DFT results

AM05 gives LuCo₃ (R-3m) a spin moment of Lu of 0.14 μB and a spin moment of Co of 1.46 μB.
HSE06 gives C15 LuFe2 (Fd-3m) a spin moment of Lu of 0.54 μB and a spin moment of Fe of 3.02 μB. Experimentally, LuFe2 (Fd-3m) has an ordered moment of 1.7 μB (C15 cubic Laves, for Fe, neutron diffraction).